ScAlO3 in P2_1/m, No. 11 was studied in HSE06 hybrid DFT, where its lattice parameter along the a axis equals 5.155 Å, its b-axis lattice constant equals 3.234 Å, its c equals 7.428 Å, its density ρ equals 3.371 g/cm³, its nearest-neighbor distance averaged over all atoms equals 1.846 Å and its angle between the a and c axes of the conventional cell equals 107.4 degrees. In the lab, ScAlO3 (perovskite, Pnma) shows a density of 4.28 g/cm³.
Within r2SCAN meta-GGA, Hf3Co2Ni2Si5 in Pmm2, No. 25 is found to have a lattice parameter along the a axis of 3.960 Å, a b-axis lattice constant of 8.051 Å, a c of 5.710 Å, a density ρ of 8.312 g/cm³ and a nearest-neighbor distance averaged over all atoms of 2.376 Å.
Sr2FeCuO4 in C2/m (at 3 GPa) was studied in HSE06 hybrid DFT, where its lattice parameter along the a axis equals 15.46 Å, its b-axis lattice constant equals 3.539 Å, its c equals 8.519 Å, its density ρ equals 5.112 g/cm³, its nearest-neighbor distance averaged over all atoms equals 1.966 Å and its minimum first-shell distance around O equals 1.790 Å.
CoPdNi in Imm2, No. 44 (-0.8% (001) biaxial strain) was studied in DFT (PBEsol), where its lattice parameter along the a axis equals 2.569 Å, its b-axis lattice constant equals 3.510 Å, its c equals 7.861 Å, its density ρ equals 10.50 g/cm³, its nearest-neighbor distance averaged over all atoms equals 2.492 Å and its minimum first-shell distance around Co equals 2.467 Å.
Within r2SCAN+rVV10, W2CrSe4Te2 in P3m1 is found to have a lattice parameter along the a axis of 3.351 Å, a c of 20.79 Å, a density ρ of 8.137 g/cm³, a nearest-neighbor distance averaged over all atoms of 2.560 Å, a minimum first-shell distance around W of 2.544 Å and a longest center-to-vertex distance in the W coordination polyhedron of 2.544 Å.
TeAs2 in P-3m1 (-0.75% uniaxial strain along [1-100]) was studied in r2SCAN+D3(BJ), where its lattice parameter along the a axis equals 3.897 Å, its c equals 16.80 Å, its density ρ equals 6.225 g/cm³, its nearest-neighbor distance averaged over all atoms equals 2.703 Å, its minimum first-shell distance around As equals 2.563 Å and its longest center-to-vertex distance in the As coordination polyhedron equals 2.952 Å.
Within r2SCAN meta-GGA, LuNi3Si2 in P6/mmm, No. 191 (+1.5% (0001) biaxial strain) is found to have a lattice parameter along the a axis of 5.155 Å, a c of 3.552 Å, a density ρ of 8.273 g/cm³, a nearest-neighbor distance averaged over all atoms of 2.427 Å, a minimum first-shell distance around Lu of 2.976 Å and a longest center-to-vertex distance in the Lu coordination polyhedron of 3.130 Å.
La5ZnPb3 in P6_3/mcm, No. 193 (-0.8% (0001) biaxial strain) was studied in r2SCAN meta-GGA, where its lattice parameter along the a axis equals 9.744 Å, its c equals 7.041 Å, its density ρ equals 7.924 g/cm³, its nearest-neighbor distance averaged over all atoms equals 3.267 Å, its minimum first-shell distance around Pb equals 3.288 Å and its longest center-to-vertex distance in the Pb coordination polyhedron equals 3.694 Å.
TiPtO4 in Imm2, No. 44 was studied in rev-vdW-DF2, where its lattice parameter along the a axis equals 6.486 Å, its b-axis lattice constant equals 6.523 Å, its c equals 12.30 Å, its density ρ equals 7.838 g/cm³, its nearest-neighbor distance averaged over all atoms equals 1.964 Å and its shortest Pt–X distance (X any atom) equals 1.997 Å.
Rh3PtCu in R3m, No. 160 (at a pressure of 2.5 GPa) was studied in r2SCAN meta-GGA, where its lattice parameter along the a axis equals 2.695 Å, its c equals 32.49 Å, its density ρ equals 13.82 g/cm³, its nearest-neighbor distance averaged over all atoms equals 2.625 Å and its ⟨d_NN⟩ (Rh site, 12-fold coordination) equals 2.680 Å.
Within r2SCAN meta-GGA, B-Ta2O5 in C2/c, No. 15 is found to have a lattice parameter along the a axis of 12.85 Å, a b-axis lattice constant of 4.873 Å, a c of 5.542 Å, a density ρ of 8.713 g/cm³, a nearest-neighbor distance averaged over all atoms of 1.896 Å and an angle between the a and c axes of the conventional cell of 103.8 degrees. As measured, it has a = 12.785, b = 4.854, c = 5.528 Å (X-ray powder diffraction, on the paper's own axes). As measured, Ta2O5 (phase not stated) has a density of 8.2 g/cm³ (printed as specific gravity).
C26H12Br4FeO2S12 in C2/c, No. 15 (-2% (001) biaxial strain) was studied in r2SCAN+D3(BJ), where its lattice parameter along the a axis equals 38.78 Å, its b-axis lattice constant equals 6.772 Å, its c equals 13.21 Å, its density ρ equals 2.199 g/cm³, its nearest-neighbor distance averaged over all atoms equals 1.402 Å and its minimum first-shell distance around H equals 1.078 Å. Measurements on C26H12Br4FeO2S12 (C2/c) find a = 39.69, b = 7.01, c = 13.14 Å (296.1 K, X-ray diffraction, on the paper's own axes).
Within r2SCAN meta-GGA, Gd2S3-type Y2O3 in Pnma is found to have a lattice parameter along the a axis of 5.977 Å, a b-axis lattice constant of 3.316 Å, a c of 12.93 Å, a density ρ of 5.854 g/cm³, a nearest-neighbor distance averaged over all atoms of 2.266 Å and a minimum first-shell distance around O of 2.226 Å. As measured, Y2O3 (Ia-3) has a density of 5.01 g/cm³ (298 K).
Within HSE06 hybrid DFT, Ca2Si3O8 in C2/m, No. 12 is found to have a lattice parameter along the a axis of 11.01 Å, a b-axis lattice constant of 5.580 Å, a c of 4.667 Å, a density ρ of 3.597 g/cm³, a nearest-neighbor distance averaged over all atoms of 1.834 Å and an angle between the a and c axes of the conventional cell of 109.6 degrees.
Within r2SCAN meta-GGA, Nb3Ru in Cmcm, No. 63 (+2% (001) biaxial strain) is found to have a lattice parameter along the a axis of 6.582 Å, a b-axis lattice constant of 9.265 Å, a c of 4.466 Å, a density ρ of 9.262 g/cm³, a nearest-neighbor distance averaged over all atoms of 2.769 Å and a minimum first-shell distance around Nb of 2.764 Å.
Within r2SCAN meta-GGA, LaY3Ag4O4 in I4mm is found to have a lattice parameter along the a axis of 5.506 Å, a c of 15.11 Å, a density ρ of 6.534 g/cm³, a nearest-neighbor distance averaged over all atoms of 2.452 Å, a minimum first-shell distance around Y of 2.219 Å and a longest center-to-vertex distance in the Y coordination polyhedron of 2.221 Å.
Within r2SCAN meta-GGA, ZrCoSi in Pnma, No. 62 is found to have a lattice parameter along the a axis of 6.454 Å, a b-axis lattice constant of 3.845 Å, a c of 7.074 Å, a density ρ of 6.744 g/cm³, a nearest-neighbor distance averaged over all atoms of 2.454 Å and a minimum first-shell distance around Si of 2.324 Å.
Ru3Co2Al5 in R-3m (at 12 GPa) was studied in r2SCAN meta-GGA, where its lattice parameter along the a axis equals 4.067 Å, its c equals 24.94 Å, its density ρ equals 7.752 g/cm³, its nearest-neighbor distance averaged over all atoms equals 2.469 Å, its minimum first-shell distance around Co equals 2.464 Å and its longest center-to-vertex distance in the Co coordination polyhedron equals 2.517 Å.
YAB (YAl3B4O12) in R32 (at 12 GPa) was studied in HSE06 hybrid DFT, where its lattice parameter along the a axis equals 9.163 Å, its c equals 7.009 Å, its density ρ equals 3.959 g/cm³, its nearest-neighbor distance averaged over all atoms equals 1.475 Å, its minimum first-shell distance around B equals 1.354 Å and its longest center-to-vertex distance in the B coordination polyhedron equals 1.366 Å. Measurements on YAl3B4O12 (huntite type, R32) at ambient pressure find a density of 3.72 g/cm³ (single crystal). Measurements on YAl3B4O12 (R32) at ambient pressure find a = 9.293, c = 7.236 Å (diffraction).
Within DFT (PBEsol), Ag2CdGeS4 in I-42m, No. 121 is found to have a lattice parameter along the a axis of 5.578 Å, a c of 11.48 Å, a density ρ of 4.919 g/cm³ and a nearest-neighbor distance averaged over all atoms of 2.348 Å. As measured, Ag2CdGeS4 (orthorhombic, Pmn2_1, Pmn21) has a density of 4.8334 g/cm³ (X-ray density).
Mn2Cu9Sb in P4/mmm, No. 123 (at a pressure of 4.5 GPa) was studied in DFT (PBEsol), where its lattice parameter along the a axis equals 3.728 Å, its c equals 10.67 Å, its density ρ equals 8.999 g/cm³, its nearest-neighbor distance averaged over all atoms equals 2.537 Å, its minimum first-shell distance around Mn equals 2.512 Å and its longest center-to-vertex distance in the Mn coordination polyhedron equals 2.636 Å.
Within HSE06 hybrid DFT, Ag2In2STe3 in C2, No. 5 is found to have a lattice parameter along the a axis of 13.84 Å, a b-axis lattice constant of 6.417 Å, a c of 6.340 Å, a density ρ of 5.653 g/cm³, a nearest-neighbor distance averaged over all atoms of 2.636 Å and an angle between the a and c axes of the conventional cell of 116.1 degrees.
GeS in Imm2, No. 44 was studied in rev-vdW-DF2, where its lattice parameter along the a axis equals 3.745 Å, its b-axis lattice constant equals 11.75 Å, its c equals 4.122 Å, its density ρ equals 3.833 g/cm³ and its nearest-neighbor distance averaged over all atoms equals 2.420 Å. When GeS (amorphous) is measured, the density is 3.31 g/cm³ (red-brown form, specific gravity).
TiSn2S3Se3 in R3, No. 146 (+2% [11-20] uniaxial strain) was studied in HSE06+D3, where its lattice parameter along the a axis equals 6.374 Å, its c equals 18.42 Å, its density ρ equals 4.694 g/cm³, its nearest-neighbor distance averaged over all atoms equals 2.515 Å, its minimum first-shell distance around Se equals 2.634 Å and its longest center-to-vertex distance in the Se coordination polyhedron equals 2.694 Å.